DFT results

Crystal; Space group; Case; Method; Result; lab value
H6 Rb2 Si1; Fm3̄m; -; r²SCAN; V/N 14.8 Å³ per atom; -
Ba1 Ni2 O6 Te1; P312; -; r²SCAN+U; "largest atom-resolved magnetic moment 1.70 μB; saturation magnetization 0.32 T; energy gain of the FM state over the most stable alternative spin configuration 0.0 meV per magnetic atom"; -
Fe2 Rh1 Si1; R3̄m; -; r²SCAN; "ferromagnetic stabilization energy at fixed geometry 68.0 meV per magnetic atom; change in ferromagnetic stabilization energy per 1% increase in volume -0.66 meV per magnetic atom; ratio of local moment magnitudes in the ferromagnetic state to those in the antiferromagnetic state 1.03; volume change on going from antiparallel to parallel spin order -0.21 %"; -
Ag1 Au2 K3 Sb2; C2/m; -; r²SCAN; net magnetization 0.00 μ_B/atom; -
Cd3 Mn1 Na1 P3; R3m; -; r²SCAN+rVV10; "mass density 4.91 g/cm³; cohesive energy of the solid 2.72 eV/atom"; -
Y₃CHSe₂; R3m; -; r²SCAN; V/N 18.7 Å³ per atom; -
Co1 Ni1 Se2; Pmma; -; r²SCAN; V/N 15.9 Å³ per atom; -
Ir1 Mn1; P6₃/mmc; -; PBE; calculated E_gap 0.00 eV; -
Ga1 Sc1; P4/mmm; -; BEEF-vdW; net magnetization 0.00 μ_B/atom; -
Ca4 Cl2 N1 P1; R3̄m; -; evGW0 from PBE; minimum vertical QP gap in eigenvalue-only self-consistent GW with fixed W (evGW0) 2.53 eV; -
Li2 O5 Si1 V1; C2/m; -; r²SCAN+U; "largest atom-resolved magnetic moment 0.71 μB; saturation magnetization 0.00 T; energy gain of the FM state over the most stable alternative spin configuration -1 meV per magnetic atom"; Li2 O5 Si1 V1 (P4/nmm): ordered moment 0.63 μB (for V, at 1.44 K, by neutron diffraction, on a powder)
Bi3 Zr5; P6₃/mcm; -; r²SCAN; V/N 24.0 Å³ per atom; -
B5 Ba2 Cl1 O9; C2; -; r²SCAN; net magnetization 0.00 μ_B/atom; -
Be5 N2 Ni2; Immm; -; PBE; "mass density 4.27 g/cm³; energy above the convex hull of competing phases 303 meV atom⁻¹; cohesive energy of the solid 4.79 eV/atom; density of states at the Fermi level 0.20 per eV per atom"; -
elpasolite Rb₂KGaF₆; -; -; r²SCAN; formation enthalpy -3.07 eV/atom; -
KCrF3; I4/mcm; -; r²SCAN+U+rVV10; calculated E_gap 1.87 eV; -
Ca3 Ir3 La2 O12; P6̄2m; -; PBE; "mass density 7.41 g/cm³; cohesive energy of the solid 5.80 eV/atom; density of states at the Fermi level 0.28 per eV per atom"; -
Al1 Nb6 Sn1; Pm3̄; -; r²SCAN; "largest atom-resolved magnetic moment 0.11 μB; saturation magnetization 0.11 T; magnitude of the spin polarisation of the Fermi-level density of states 6 %; energy gain of the FM state over the most stable alternative spin configuration 1 meV per magnetic atom"; -
V2ReIr; Fm-3m; -; r²SCAN; formation enthalpy -0.40 eV/atom; -
I1 Sb1 Th1; Pnma; no spin; r²SCAN+rVV10; formation enthalpy -0.95 eV/atom; -
Gd1 Pd6 Pt1; Fm3̄m; -; PBE; "mass density 12.50 g/cm³; energy above the convex hull of competing phases 0 meV atom⁻¹; cohesive energy of the solid 4.38 eV/atom; density of states at the Fermi level 1.11 per eV per atom"; -
KCr2Si2O8; C2/m; -; r²SCAN; "mass density 4.22 g/cm³; energy above the convex hull of competing phases 98 meV atom⁻¹; cohesive energy of the solid 5.62 eV/atom; density of states at the Fermi level 0.25 per eV per atom"; -
F4 Mn1 Ni1; P2₁/c; -; r²SCAN+U; V/N 11.1 Å³ per atom; -
Bi1 I1 Se1; R3m; -; HSE06+D3; "calculated direct band gap 1.98 eV; calculated band gap in the presence of spin-orbit coupling 0.85 eV; mass density 6.97 g/cm³; energy above the convex hull of competing phases 32 meV atom⁻¹"; "Bi1 I1 Se1 (Pnma): smallest direct gap 1.39 eV (film, room-temperature photoluminescence peak), density 7.16 g/cm³ (298 K, X-ray); Bi1 I1 Se1 (SbSI type, Pnma): band gap 1.32 eV"
ReMn3H2; P-3m1; -; PBE; "shear modulus G 177 GPa; elastic modulus (E) 437 GPa"; -
Al2 Be1 Cd1 Zr2; Cmcm; -; PBE; net magnetization 0.00 μ_B/atom; -
Co8 H3; Pbam; -; r²SCAN; "largest atom-resolved magnetic moment 1.85 μB; saturation magnetization 1.73 T; magnitude of the spin polarisation of the Fermi-level density of states 70 %; energy gain of the FM state over the most stable alternative spin configuration 131 meV per magnetic atom"; -
ZrTaO3F3; R3; -; r²SCAN; formation enthalpy -3.58 eV/atom; -
LaRhPb; P-62m; -; PBE; V/N 24.4 Å³ per atom; -
Ba1 Ga3 Mg1; I4̄m2; -; r²SCAN+rVV10; V/N 23.4 Å³ per atom; -
Cu2ZnGeTe4; I-42m; -; r²SCAN; "mass density 5.92 g/cm³; energy above the convex hull of competing phases 12 meV atom⁻¹; cohesive energy of the solid 3.01 eV/atom"; density 6.067 g/cm³ (stannite, 300 K, X-ray)
Gd2ReB6; Pmma; -; PBE; "shear modulus G 167.6 GPa; elastic modulus (E) 391 GPa"; -